At the r²SCAN level, Mn2Co2B (Ibam, no. 72) shows a volume of 10.8 Å³/atom.
At the rev-vdW-DF2 level, YAlTe3 (I-4m2) shows a volume of 33.5 Å³/atom.
At the r²SCAN level, potassium barium phosphate (Pnma, no. 62) shows a volume of 15.6 Å³/atom. When it is measured, the volume is 15.55 Å³/atom (diffraction).
At the r²SCAN level, Rb3Ac2Ta3O12 (R3, no. 146) shows a volume of 15.3 Å³/atom.
At the r2SCAN+U level, MgMnCl4 (P21212, no. 18) shows a volume of 22.2 Å³/atom.
According to PBE+U, Cr3MoO8 (Immm) has a volume of 10.4 Å³/atom.
According to r²SCAN, Ni2MnIn (Fm-3m, no. 225) has a volume of 13.7 Å³/atom. In the lab, it shows a volume of 14.01 Å³/atom (diffraction).
According to PBE, MnGaGe (P4/nmm, no. 129) has a volume of 15.2 Å³/atom.
According to r²SCAN, BaCu6As2 (P4/mmm, no. 123) has a volume of 16.9 Å³/atom.
According to r2SCAN+rVV10, CrPSe4 (C2/m) has a volume of 23.5 Å³/atom.
According to PBE, Cr3Te2Se2 (C2/m, no. 12) has a volume of 21.3 Å³/atom.
According to r²SCAN, LiTi2O3 (Immm, no. 71) has a volume of 9.0 Å³/atom.
According to r²SCAN, Na6MnN3 (P63/mcm, no. 193) has a volume of 21.1 Å³/atom.
According to r2SCAN+rVV10, ZrCCl8 (P-1, no. 2) (treated as non-magnetic) has a volume of 26.4 Å³/atom.
According to r²SCAN, kieserite (MgSO4·H2O) has a volume of 9.9 Å³/atom. As measured, it has a volume of 9.88 Å³/atom (diffraction).
At the r2SCAN+rVV10 level, CsCuZn2Te3 (P42/mmc, no. 131) shows a volume of 30.0 Å³/atom.
At the r2SCAN+rVV10 level, RbV2S2F (P4/mmm, no. 123) shows a volume of 19.7 Å³/atom.
At the r2SCAN+rVV10 level, arsenic trioxide (P21, no. 4) shows a volume of 17.6 Å³/atom. Measurements on As2O3 (P21/c) find a volume of 15.30 Å³/atom (diffraction).
At the r²SCAN level, SiC2F5 (P-1) shows a volume of 14.6 Å³/atom.
At the r²SCAN level, LaO2 (C2/m, no. 12) shows a volume of 15.7 Å³/atom.
According to PBEsol, K6Si2O7 (R-3, no. 148) has a volume of 17.9 Å³/atom. As measured, K6Si2O7 (P21/c) has a volume of 17.05 Å³/atom (diffraction).
At the r2SCAN+rVV10 level, KNbV2O8 (Pnma) shows a volume of 13.4 Å³/atom.
According to PBE, YNi2B2C (I4/mmm) has a volume of 10.9 Å³/atom.
At the r2SCAN+U level, LaCr3O6 (R-3, no. 148) shows a volume of 11.1 Å³/atom.
According to r²SCAN, BaAuGa (P213, no. 198) has a volume of 28.2 Å³/atom.
At the r2SCAN+rVV10 level, lead fluorobromide (P4/nmm, no. 129) shows a volume of 21.9 Å³/atom. In the lab, it shows a volume of 22.10 Å³/atom (diffraction).
According to r²SCAN, BaZn3Ge (I4mm, no. 107) has a volume of 21.5 Å³/atom.
According to r²SCAN, Ir3Hg2Zn (P4/mmm) has a volume of 15.9 Å³/atom.
According to r2SCANh, NaLa3SnS7 (P63, no. 173) has a volume of 23.9 Å³/atom.
According to r²SCAN, Mg2Ni4GaBi (P4/mmm, no. 123) has a volume of 14.0 Å³/atom.
According to r²SCAN, ScW3Re2B4 (Pmmm, no. 47) has a volume of 11.5 Å³/atom.
According to PBE, CaLaIO6 (P-31c, no. 163) has a volume of 15.2 Å³/atom.